Simulation summary

We ran LAK on tetragonal MoO₆Sn₂ in No. 136 and found that its largest spin moment on one atom is 1.713 μB.
We ran HSE06 on V4ZrS10 in P-3m1 and found that its largest spin moment on one atom is 1.246 μB.
We ran Hartree-Fock on cubic Ba₂NiO₆U in No. 225 and found that its largest spin moment on one atom is 1.901 μB.
When rhombohedral Br₆KMo in No. 166 is calculated with PBEsol+SOC, the largest spin moment on one atom is 0.871 μB and the largest orbital moment on one atom, in size is 0.101 μB.
We ran HSEsol on hexagonal CoPd₆Ta in No. 187 and found that its largest spin moment on one atom is 2.411 μB.
When trigonal NbS₂Se₂V in No. 164 is calculated with HSE06, the largest spin moment on one atom is 1.659 μB.
We ran HSE06 on CoSnO3 in R-3 and found that its largest spin moment on one atom is 2.737 μB.
We ran MS2 on monoclinic Mg₂Mn₂S₃Se in No. 8 (under uniaxial strain of +2% in the [001] direction) and found that its largest spin moment on one atom is 4.349 μB.
We ran HSE06 on monoclinic Mn₂SeTe in No. 8 and found that its largest spin moment on one atom is 4.481 μB.
When monoclinic Br₂FeH₄O₂ in No. 12 (↑↓↑↓ spin order) is calculated with LDA, the largest spin moment on one atom is 3.481 μB and the energy relative to the parallel start is 2.795 meV per Fe atom.
When hexagonal Fe₃SiW₂ in No. 194 (magnetic moments in a 120° arrangement) is calculated with AM05, the largest spin moment on one atom is 0.959 μB and the energy relative to the parallel start is 73.73 meV per Fe atom.
We ran LAK on BaSrFeSbO6 in F-43m and found that its largest spin moment on one atom is 4.164 μB.
Experimentally, CoO3Ti (R-3) has an ordered moment of 3.08 μB (for Co, at 1.5 K, by neutron diffraction, on a powder). We ran r²SCAN on ilmenite CoO₃Ti (remark: not the ground state) and found that its largest spin moment on one atom is 2.623 μB.
We ran HSE06 on hexagonal Te₂V in No. 186 and found that its largest spin moment on one atom is 1.852 μB.
When rhombohedral Pt₂S₆V in No. 148 (spins antiparallel between neighbouring (101̄0) planes) is calculated with LDA, the largest spin moment on one atom is 1.065 μB.
We ran r²SCAN on Cu2As2O7 in C2/m (-1.6% uniaxial strain along [001]) and found that its largest spin moment on one atom is 0.707 μB, its energy relative to the unstrained cell is 0.885 meV/atom and its uniaxial stress, positive in tension is -1.264 GPa.
We ran LDA on CaRuO4 in I41/amd and found that its largest spin moment on one atom is 0.946 μB.
When FeGe2F6 in P-1 (-2% biaxial strain in the (001) plane) is calculated with rev-vdW-DF2, the largest spin moment on one atom is 3.645 μB, the energy relative to the unstrained cell is 2.225 meV/atom and the mean in-plane stress, positive in tension is -0.843 GPa.
We ran DD-PBE0 on C8H32B6CrO2 in P21/c (at 3 GPa) (remark: not the ground state; doubtful: the run may have ended in a false, metastable or unconverged electronic or spin state) and found that its largest spin moment on one atom is 1.970 μB.
We ran PBEsol on rhombohedral CrF₆Ni in No. 148 and found that its largest spin moment on one atom is 1.779 μB.
When unstrained NiMoO4 (C2/m) is measured, the ordered moment is 1.45 μB (for Ni, 1.5 K, neutron powder diffraction). When α-NiMoO4 in C2/m (+2.4% biaxial strain in the (100) plane) is calculated with r2SCAN+rVV10, the largest spin moment on one atom is 1.666 μB, the energy relative to the unstrained cell is 9.514 meV/atom and the mean in-plane stress, positive in tension is 5.198 GPa.
We ran PBEsol+SOC on orthorhombic Cl₃CoLi in No. 36 (spins antiparallel between neighbouring (001) planes) and found that its largest spin moment on one atom is 2.421 μB and its largest orbital moment on one atom, in size is 0.176 μB.
When monoclinic LiO₆RuY₂ in No. 12 is calculated with r²SCAN, the largest spin moment on one atom is 2.067 μB.
When trigonal Ba₂MnO₂SSeZn in No. 156 is calculated with HSE06, the largest spin moment on one atom is 4.466 μB.
We ran HSEsol on rhombohedral FeMg₂O₆Ru in No. 146 (R3 ordering, 100% unlike pairs) (remark: doubtful: the run may have ended in a false, metastable or unconverged electronic or spin state) and found that its largest spin moment on one atom is 2.117 μB.
When hexagonal AuBiEu in No. 194 is calculated with r²SCAN, the largest spin moment on one atom is 6.560 μB.
When trigonal CGd₂N₂O₂ in No. 164 ((0001) in-plane biaxial strain of -0.75%) is calculated with PBEsol+U, the largest spin moment on one atom is 6.848 μB.
We ran PBE+U on KMnNiF6 in Imma and found that its largest spin moment on one atom is 3.840 μB.
We ran HSE06 on orthorhombic CrF₆Sr₂ in No. 64 and found that its largest spin moment on one atom is 3.703 μB.
We ran vdW-DF2 on monoclinic GaLa₂NiO₆ in No. 12 (FM ordering) and found that its largest spin moment on one atom is 0.770 μB.
We ran BLYP on tetragonal Cr₄Ni₃Pd₂Pt in No. 99 (remark: not the ground state; doubtful) and found that its largest spin moment on one atom is 0.490 μB.
We ran HSE06 on V2MoO6 in P-31m and found that its largest spin moment on one atom is 1.587 μB.